According to r2SCAN+rVV10, a neutral vacancy on the Cu sublattice in orthorhombic RbCu2TaTe4 in Ama2 has a change in total cell magnetization due to one vacancy of 0.00 μ_B.
According to r2SCAN, orthorhombic Sm2Ir2Cd in Immm has a ρ of 11.96 g/cm^3, a decomposition energy (negative if stable) of -25 meV/atom and a DOS at the Fermi level of 0.57 per eV per atom.
At the r2SCAN level, orthorhombic CaNbO3 in Pnma shows a Wulff shape elongation of 1.03, an equilibrium crystal shape (ECS) flatness of 1.08, a surface area fraction of the dominant form on the equilibrium crystal shape of 19 %, an average surface energy of the equilibrium crystal shape of 1.368 J/m2, a nanoparticle formation energy (size 5 nm) of -2.929 eV/atom and an equilibrium crystal shape (ECS) sphericity Ψ of 0.96.
According to the study of a defect (r2SCAN+rVV10, along one configuration coordinate), substitutional Al on the C site in orthorhombic C2S2F4 in Pbca (remark: relaxed again to a volume 10% smaller than its try's) has a full width at half maximum of the defect emission at 300 K of 0.53 eV and a HR factor of the defect of 12.1.
According to r2SCAN+rVV10, tetragonal TlCl2 in I41/a has an E_f of -1.04 eV/atom.
At the r2SCAN level, the (001) face of tetragonal PdAg in P4/nmm (slab: large) shows a r2SCAN-calculated adsorption energy E_ads for H2O of -0.26 eV, a r2SCAN-calculated adsorption energy E_ads for NH3 of -0.39 eV and a r²SCAN relative adsorption energy ΔΔE_ads(H2O − NH3) of 0.128 eV.
At the r2SCAN level, the (211) face of cubic YMgCu4 in F-43m shows a specific surface energy of 1.51 J/m2.
At the r2SCAN level, orthorhombic NaTaO3 in Pnma shows a ρ of 7.16 g/cm^3, a decomposition energy (negative if stable) of -56 meV/atom and a cohesive energy per atom of 6.39 eV/atom. When NaTaO3 (Pnma) is measured, the density is 7.127 g/cm³ (single crystal).
At the HSE06 level, lautite (CuAsS) shows a calculated electronic band gap of 0.57 eV.
At the r2SCAN level, the (0001) surface of Li3GdS3 in P-31m shows an ionization energy of 4.95 eV.
According to r2SCAN, triclinic Ag3Cu3P2S8 in P1 has a ρ of 4.50 g/cm^3, a decomposition energy (negative if stable) of 6 meV/atom and a cohesive energy per atom of 3.48 eV/atom.
At the band alignment in G0W0 (on r2SCAN's bands) level, the (110) face of pyrochlore Y2Ti2O7 (atoms: as cut) shows an E_vac − E_VBM at the G0W0 level of 6.69 eV and a G0W0 electron affinity of 1.86 eV.
According to r2SCAN, O at an interstitial site in trigonal Pt2Ga2Al in P-3m1 has an O–host binding energy for a single guest atom of 0.80 eV, an effective volume of one added oxygen atom of 7.9 Å3 and a net cell magnetic moment change ΔM for one added O atom of 0.00 μ_B.
At the r2SCAN level, orthorhombic Zr4PdCu3 in Pmm2 (remark: the magnetic order is undecided) shows a net magnetization of 0.00 μ_B/atom.
According to RPBE, the (001) surface of Ru5ZnSi4 in P4/mmm (remark: on the Ru side of (001), next to Ru) has a RPBE activation energy for N2 dissociation from the gas phase of 1.14 eV, a ΔE‡(N2* dissociation, RPBE) of 1.97 eV, a DFT-RPBE transition state energy for dissociative chemisorption of N2 of 1.144 eV and a RPBE dissociative adsorption energy of N2 (adjacent fragments) of 0.57 eV.
At the r2SCAN+rVV10 level, the (01-1) face of triclinic SbPO2F6 in P-1 shows a specific surface energy of 0.17 J/m2.
According to LDA, orthorhombic ordered Hf0.25Ti0.75N in Cmmm has an E_f of -2.11 eV/atom.
At the HSE06 level, tetragonal PrPaO4 in I41/amd (remark: without spin-orbit coupling) shows a minimum direct CB1–CB2 splitting near the CBM (HSE06, up to 5 eV) of 0.19 eV.
According to r2SCAN, P at an interstitial site in monoclinic Co8Ni3 in C2/m has a P–host binding energy for a single guest atom of -1.73 eV, an effective volume of one added phosphorus atom of 16.8 Å3 and a net cell magnetic moment change ΔM for one added P atom of -1.3 μ_B.
According to HSE06, rhombohedral Bi6O8Te in R-3 has a calculated electronic band gap of 2.64 eV.
At the r2SCAN level, the (120) face of monoclinic AgCu7Ga8O16 in C2/m shows an ionization energy of 4.95 eV.
At the the study of a defect (r2SCAN+rVV10, against HSE06's band edges) level, interstitial Fe in In4As3P in P-43m shows a formation energy of the defect with the Fermi level at mid-gap, under growth conditions that favour it of 1.90 eV and a ΔE_f of the interstitial (E_F at mid-gap, μ of the pure element) of 1.65 eV.
At the HSE06 level, rhombohedral ordered ZnSe0.8S0.2 in R3m shows a calculated electronic band gap of 2.51 eV. In experiments on ZnSe0.8S0.2 (P63mc), the band gap is 2.84 eV (nanostructure, UV-vis absorption edge).
At the r2SCAN level, HgGa4Sb4Te in R3m shows an E_f of -0.22 eV/atom.
According to r2SCAN, the (011) face of orthorhombic Li2CuO2 in Immm (remark: on (011), nearest to Li and O) has a kinetic barrier to dissociation of surface-bound H2 with the r2SCAN meta-GGA of 1.07 eV, an energy barrier for dissociating gaseous H2 on the surface (r²SCAN) of 0.985 eV and an E_TS(H2 dissociation, r²SCAN) of 0.98 eV.
At the r2SCAN level, monoclinic Ba7B4S13 in C2/c shows a net magnetization of 0.00 μ_B/atom.
At the PBEsol level, rhombohedral GaSiSe in R-3m shows a shear modulus of 19 GPa and an elastic modulus of 47 GPa.
According to r2SCAN+U, tetragonal Ba5Gd8Co4O21 in I4/m has a net magnetization of 0.00 μ_B/atom.
At the PBEsol level, hexagonal Sr2Cd6Sn3 in P-62m shows an E_f of -0.32 eV/atom.
According to r2SCAN, the (112) surface of HfCuGe in I4/mmm has a specific surface energy of 1.55 J/m2.
At the r2SCAN level, the (100) face of tetragonal Dy2Ir2Sn in P4/mbm shows a specific surface energy of 1.33 J/m2.
According to HSE06, tetragonal ordered Hg0.2Cd0.8Te in I-4 has a calculated smallest direct gap of 1.17 eV and a calculated fundamental gap including spin–orbit effects of 0.87 eV. Experimentally, Hg0.2Cd0.8Te (alloy, F-43m) has a band gap of 1.05 eV (300 K, optical transmission).